First-principles data

At the PBE level, the (110) surface of purple plague (AuAl2) (space group Fm-3m) (6.4 Å film) (remark: doubtful) shows an average DOS within approximately ±0.2 eV of the Fermi level of 0.409 states/eV per atom.
At the LDA level, a Rh-on-Pd substitution in orthorhombic PdS₂ (space group No. 61) (substitution level 1/8) (remark: doubtful: it includes the strain energy of another functional's geometry) shows a substitutional energy of -0.95 eV.
At the PBEsol level, monoclinic V₂Pt₅NiSi₈ (space group No. 6) shows a formation energy from the elements of -0.60 eV/atom.
According to PBEsol, an isolated sheet of monoclinic Sn₂Ge₂Se₃Te (space group No. 6) (number of layers: 2) (remark: doubtful) has an ionization potential of 4.26 eV.
According to r²SCAN, ThCr2Si2-type LaCo₂P₂ (space group No. 139) has an average DOS within approximately ±0.2 eV of the Fermi level of 0.606 states/eV per atom, a near-EF spin polarization of 29.34 % and a largest local magnetic moment (spin contribution) of 0.581 Bohr magnetons. As measured, it has an ordered moment of 0.4 μB (tetragonal, for Co).
According to PW91, Cd substituting for In (site 1 of 3) in In3AlO6 (space group R3) (1 in 12) has a calculated ε(lowest unoccupied) − ε(highest occupied) of 0.000 eV.
According to r2SCAN+rVV10, the rhombohedral CoPtSi₄(112̄0) surface (space group No. 166) (3.9 Å thick film) has a calculated E_gap of 0.00 eV.
At the PET-OMAD-S (machine-learned potential) level, the trigonal Pb₃C₂Ge(112̄0) surface (space group No. 156) (4.0 Å thick film) shows a surface formation energy of 0.65 J m⁻².